Calculated properties

compound & space group & case & theory & remark & result & observed \\
\hline
Li2Ca3N6 (131) & #51 & 2 Li termination above 2 Ca and, on the other side, 2 Ca termination above Ca & r2SCAN meta-GGA & - & mean surface energy 0.92 J/m²; mean tensile surface stress averaged over directions 0.4 N/m & - \\
La2ZnIrO6 (11-3) & #14 & O termination above 3 O, from the bulk band edges & r2SCAN meta-GGA & - & electron affinity 4.35 eV & - \\
Ag2BeSnSe4 & #82 & N_Se defect & DD-RSH-CAM & - & transition level above valence band (0/-1) 0.38 eV; transition level below conduction band (0/-1) 1.39 eV & - \\
NaCuF3 (010) & #14 & F termination above F and Na & r2SCAN meta-GGA & - & outer atoms move out from slab middle (F) -0.26 Å & - \\
4H-SiC & - & Si-vacancy-assisted migration of Si-site S, -2 charge state & r2SCAN meta-GGA & - & migration barrier (within the (0 0 1) plane) 4.53 eV; top of the highest hop in which the guest moves 3.52 eV; upper bound on the migration barrier (in all three dimensions) 5.55 eV & - \\
SiSeS & #65 & N_S defect & r2SCAN+rVV10 with HSE06 band edges & further charges may be stable & unpaired electrons (charge 0) 1; unpaired electrons (charge -1) 0.00 & - \\
Ca5Si2N6 & #12 & V_N^{×} defect, 4i site at (0.36, 0, 0.07), N-rich conditions & r2SCAN meta-GGA & - & defect formation energy 3.98 eV & - \\
LaFeSi (001) & #129 & La termination above Si & r2SCAN meta-GGA & - & outer atoms move out from slab middle (La) -0.07 Å & - \\
CdTe & - & V_Te^{×} defect, Te-rich regime & r2SCAN+rVV10 & - & defect formation energy 2.89 eV & - \\
Bi8Se9 & #166 & V_Se^{×} defect, Wyckoff position 6c at (0, 0, 0.06), Se-rich limit & r2SCAN+rVV10 & - & unrelaxed formation energy 2.16 eV; change of net moment 0.0 μB & - \\
C & #227 & Mg_C defect & HSE06 hybrid DFT & shallow levels aren't counted & highest stable charge 1 e; lowest stable charge -2 e & - \\
ScAl3N4 (010) & #8 & ScAl3N4 termination above ScAl3N4 & r2SCAN meta-GGA & - & filled surface states above valence top 0.30 eV; empty surface states below conduction bottom 0.86 eV; tensile surface stress averaged over directions 0.0 N/m & - \\
AgTi2(PO4)3 & R-3c & (11-20) surface, ending in 4 O over P and 2 P & r2SCAN meta-GGA & - & outer atoms move out from slab middle (O) 0.05 Å & - \\
Al4TiO8 (001) & #12 & O termination above Al & r2SCAN meta-GGA & - & surface energy 1.51 J/m2 & - \\
K3NbSe4 & #62 & H_i defect, in the growth environment that most promotes this defect & r2SCAN+rVV10 with HSE06 band edges & - & formation energy with Fermi level in mid gap 1.78 eV & - \\
chalcopyrite AgGaSe2 & I-42d & neutral Ag vacancy, Ag-rich & r2SCAN meta-GGA & - & unrelaxed formation energy 0.97 eV & - \\
Ca2MgMoO6 (001) & #14 & 2 O termination above MgMo, from the bulk band edges & r2SCAN meta-GGA & - & ionization energy 6.90 eV & - \\
Ag2GaAlO4 & #164 & Sr_Ag defect & r2SCAN with HSE06 band edges & - & transition level above valence band (+1/0) 2.37 eV; transition level below conduction band (+1/0) 0.06 eV & - \\
ZrGe1.5Si0.5 & #63 & randomly substituted solid solution & r2SCAN meta-GGA & - & mixing energy 7.9 meV/atom; interaction parameter 0.063 eV per shared site; density 6.63 g/cm³; volume above Vegard's law 0.0 % & - \\
Cs2RbBiF6 & Fm-3m & (100) surface, ending in F over 2 Cs, from the bulk band edges & HSE06 hybrid DFT & - & electron affinity 0.23 eV & - \\
Ba2NiOsO6 & #225 & - & r2SCAN+U & - & volume 13.1 Å³/atom & Ba2NiOsO6 (P-3m1): volume 13.36 Å³/atom (diffraction) \\
Zn2SiO4 & Pbca & (001) surface, ending in 2 O over Zn & r2SCAN meta-GGA & - & tensile surface stress averaged over directions 0.2 N/m & - \\
3R-CaGe2 & R-3m & (0001) surface, ending in half a plane of Ca over Ge & r2SCAN meta-GGA & - & tensile surface stress averaged over directions 0.2 N/m & - \\
RuOF2 & Immm & (001) surface, ending in F over RuO, from the bulk band edges & r2SCAN+rVV10 & - & ionization energy 6.92 eV & - \\